Computed values

Crystal & Symmetry & Theory & Volume [Å³/atom] & expt. \\
\hline
InS3Sb & Cmc21, #36 & HSE06+D3 & 22.5 & - \\
HfOZr3 & Pm-3m, #221 & GGA-PBEsol & 18.0 & - \\
Li2Mg2O13Si5 & P-1, #2 & r²SCAN & 11.3 & - \\
BaMg2UN4 & Fmm2 & r²SCAN & 15.3 & - \\
As2S5 (arsenic pentasulfide) & Pccn, #56 & HSE & 36.5 & - \\
SrV2O6 (strontium metavanadate) & Pbcn, #60 & r²SCAN & 12.3 & SrV2O6 (Pnma): volume = 12.49 Å³/atom (diffraction) \\
GeLi2MgTe4 & I-4, #82 & r2SCAN+rVV10 & 30.9 & - \\
Cl3N2Nd4 & P-3m1, #164 & vdW-DF3-opt2 & 21.4 & - \\
Er3RhZn2 & P-3m1, #164 & r²SCAN & 20.6 & - \\
BaBe2Si2O7 & Pmn21 & r²SCAN & 11.2 & volume = 11.17 Å³/atom (diffraction) \\
CdS4SrZn2 & I-42m, #121 & r²SCAN & 24.5 & - \\
In2OSc4 & I4/mmm, #139 & r²SCAN & 20.5 & - \\
Co4GaGe3 & R3, #146 & r²SCAN & 12.2 & - \\
CuNiSc & Pnma, #62 & r²SCAN & 14.6 & - \\
Mo2Ta5W5 & P4/mmm, #123 & r²SCAN & 16.6 & - \\
Nb6Mo5Pt & Immm & r²SCAN & 16.6 & - \\
MnPt2Si & Pmmm, #47 & r²SCAN & 14.6 & - \\
O7SeTe2 & Pmn21, #31 & HSE06+D3 & 15.0 & - \\
S8Ta3W & Imm2, #44 & r2SCAN+rVV10 & 19.1 & - \\
CoGeTa & Pnma, #62 & GGA-PBEsol & 13.6 & - \\
As4CdIn4Se & R3m, #160 & HSE06+D3 & 27.4 & - \\
CrNb4Si3 & I4/mcm, #140 & r²SCAN & 15.3 & - \\
GaNb5 & Cmmm, #65 & r²SCAN & 17.5 & - \\
Gd2Si2O7 (gadolinium pyrosilicate) & P21/c, #14 & r²SCAN & 11.9 & Gd2Si2O7 (P-1): volume = 12.29 Å³/atom (diffraction) \\